- Ge3Si2C [P3m1, #156]: GGA-PBEsol formation energy 0.39 eV/atom
- SbInF6 [R-3], -2.25% biaxial strain in the (0001) plane, other dimensions held: HSE (remark: doubtful: it relaxed to a cell whose proportions differ from the given one's by over 8%) average electron effective mass 0.57 mₑ
- Ag6Co [R-3, #148]: GGA-PBEsol formation energy 0.20 eV/atom
- strontium hafnate [P6_3/mmc, #194]: DD-PBE0 computed smallest direct gap 5.881 eV; vs observed: SrHfO3 (Pnma): band gap = 6.1 eV (film, spectroscopic ellipsometry)
- iridium mononitride [F-43m, #216]: PET-OMat-S (machine-learned potential) average volume per atom 12.5 A^3/atom
- RbNiO6I [P312, #149], under 1.5 GPa pressure: DD-RSH-CAM onset of the high-absorption region (α ≥ 10/μm) 4.885 eV, reflectance (589 nm) 10.41 %, refractive index at a wavelength of 589 nm 1.952, optical extinction coefficient at a wavelength of 589 nm 0.000, refractive index at a wavelength of 193 nm 1.353, optical extinction coefficient at a wavelength of 193 nm 0.935
- BaSrCuP2 [Cmc2_1, #36]: r²SCAN distance from Sr to its farthest first-shell neighbor 3.401 Å
- SiGe5 [P2_1/m, #11]: r²SCAN mean distance between the silicon site and the 4 closest atoms 2.409 Å
- As3InS6 [Cmc21]: r²SCAN (remark: doubtful) mh* (harmonic average over directions) 0.797 mₑ
- rhombohedral graphite (carbon) [R-3m, #166], -1.5% strain applied along the [11-20] axis: vdW-DF2 E(ε) − E(0) 6.513 meV per atom, σ (uniaxial, tension positive) -14.88 GPa
- Cd3Zn2STe4 [Cm, #8], under 2 GPa pressure: GGA-PBEsol average electron effective mass 0.08 mₑ
- Cl [I4/mmm]: rev-vdW-DF2 (remark: doubtful) c lattice constant 6.593 Å
- Cd3HgS4 [Amm2], +1.5% biaxial strain in the (010) plane: GGA-PBEsol average electron effective mass 0.09 mₑ
- Ga6AlBN4As4 [P1, #1], +3% biaxial strain in (001), no Poisson relaxation: r²SCAN E(ε) − E(0) 21.76 meV per atom, average in-plane normal stress (+ tensile, − compressive) 6.958 GPa
- Co2NiAl5 [R-3m], at 3 GPa: GGA-PBEsol total magnetic moment per atom 0.38 μB/atom
- Sr4Ca2SnGeSe8 [C2/m, #12]: GGA-PBEsol (remark: doubtful) average electron effective mass 0.28 mₑ